First-principles data

* ZrHf2S6 (C2/m), (001) biaxial strain, ε = +0.5%: HSE06@PBE calculated smallest valence-to-conduction band gap at the same k-point 1.937 eV
* Ti2PbSrO6 (P4/mmm): DFT-PBE mean atomic volume 12.4 Å³ per atom
* ordered Na0.5Li0.5NbO3 (R3): HSE06@PBE calculated band gap Eg 5.13 eV
* Al3Zr3C5 (P63/mmc): DFT-PBE mean atomic volume 12.3 Å³ per atom
* IrLaBa2O6 (Fm-3m): DFT-PBE mass density 7.206 g/cm3, average nearest-neighbor distance ⟨dNN⟩ 2.233 Å, unit-cell edge length a 8.648 Å, ⟨dNN⟩ (La site, 6-fold coordination) 2.344 Å
* ordered SrHf0.5Zr0.5O3 (I4/m): DFT (LDA) (remark: doubtful) direction-averaged hole mass mh (harmonic mean) 2.391 mₑ
* AlInPd (F-43m): SevenNet-0 (machine-learned potential) minimum optical phonon frequency ω_min at the Γ point (imaginary modes negative) 140.3 cm^-1
* Ga3P2As (P3m1), at 6 GPa: GW (G0W0 from PBE) calculated smallest valence-to-conduction band gap at the same k-point 2.146 eV
* Cs2O (R-3m), +3% shear strain between [0001] and [1-100]: PBE+D3 (remark: doubtful: it relaxed to a cell whose proportions differ from the given one's by over 8%) effective mass of electrons 0.34 mₑ
* ordered In0.25Ga0.25Al0.5Sb0.25As0.75 (Amm2): PW91 direction-averaged hole mass mh (harmonic mean) 0.119 mₑ
* ZrTa (Cmmm): EAM (force field) bulk modulus B 148 GPa
* WC-type tantalum nitride: PW91 ΔEf -1.17 eV per atom; vs experimental value: TaN (hexagonal): formation enthalpy = -251 kJ/mol (298 K)
* Mo2SeTe3, sheet, +0.75% biaxial strain in its plane: PBE+D3(BJ) density of electronic states g(E) within roughly 0.2 eV on either side of the Fermi level 0.323 states/eV per atom, elastic strain energy 1.009 meV per atom, average in-plane stress (tensile positive) 1.563 N/m
* LaNi2Si2 (I4/mmm): PET-MAD-S 1.6 (machine-learned potential) minimum optical phonon frequency ω_min at the Γ point (imaginary modes negative) 132.2 cm^-1
* silver (Fm-3m): SCC-DFTB (tight binding) mean atomic volume 19.3 Å³ per atom; vs experimental value: volume = 16.87 Å³/atom (diffraction)
* rock-salt SrTe (Fm-3m), +1.5% biaxial strain in the (001) plane: WC (remark: doubtful) effective mass of electrons 0.35 mₑ